When ZrTa$_5$ (#10) is calculated with r²SCAN, the mean atomic volume is 18.8 Å3/atom.

When SiS$_2$ (#33) (biaxially strained by +1.5% in the (001) plane) is calculated with PBEsol, the mean atomic volume is 22.0 Å3/atom. Measurements on unstrained SiS2 (I-42d) find a volume of 21.34 Å³/atom (diffraction).

When Pt$_2$Ta (#139) is calculated with MACE-MPA-0 (machine-learned potential), the mean atomic volume is 16.5 Å3/atom. As measured, Pt2Ta (Cmcm) has a volume of 15.90 Å³/atom (diffraction).

We ran PET-OMAD-S (machine-learned potential) on Au$_5$Ta (#12) (P = 12 GPa) and found that its mean atomic volume is 16.1 Å3/atom.

We ran r²SCAN on antiperovskite SnSr$_3$O (+1.6% [001] uniaxial strain) and found that its mean atomic volume is 27.5 Å3/atom.

When RuSrBa$_2$Se$_6$ (#148) is calculated with HISS (remark: doubtful), the mean atomic volume is 29.5 Å3/atom.

When ordered Zr$_{0.5}$Ti$_{0.5}$S$_2$ (#164) (biaxially strained by -0.75% in the (0001) plane) is calculated with rev-vdW-DF2, the mean atomic volume is 20.5 Å3/atom.

When AlIn$_2$Sb$_3$ (#8) is calculated with r2SCANh+SOC, the mean atomic volume is 32.9 Å3/atom.

We ran optB86b-vdW on RhCaN (#123) and found that its mean atomic volume is 15.9 Å3/atom.

We ran r²SCAN on Sc3Al2N5 (R-3m) (+3% biaxial strain in the (0001) plane) and found that its mean atomic volume is 10.6 Å3/atom.

We ran r2SCAN+rVV10 on ZnPb$_2$O$_2$I$_2$ (#12) and found that its mean atomic volume is 23.9 Å3/atom.

We ran TPSS on CaYPdAg (F-43m) and found that its mean atomic volume is 22.6 Å3/atom.

We ran r2SCAN-L on RbSrRhF6 (P312) and found that its mean atomic volume is 17.3 Å3/atom.

When ordered Sc$_2$Hf$_{0.5}$Ti$_{0.5}$In$_3$ (#139) (biaxially strained by +2.25% in the (001) plane) is calculated with PBEsol, the mean atomic volume is 21.3 Å3/atom.

When SrPdP (P-6m2) is calculated with r²SCAN, the mean atomic volume is 22.1 Å3/atom.

We ran rev-vdW-DF2 on TiPdGe (P-62m) and found that its mean atomic volume is 15.6 Å3/atom. When it is measured, the volume is 15.52 Å³/atom (293 K, diffraction).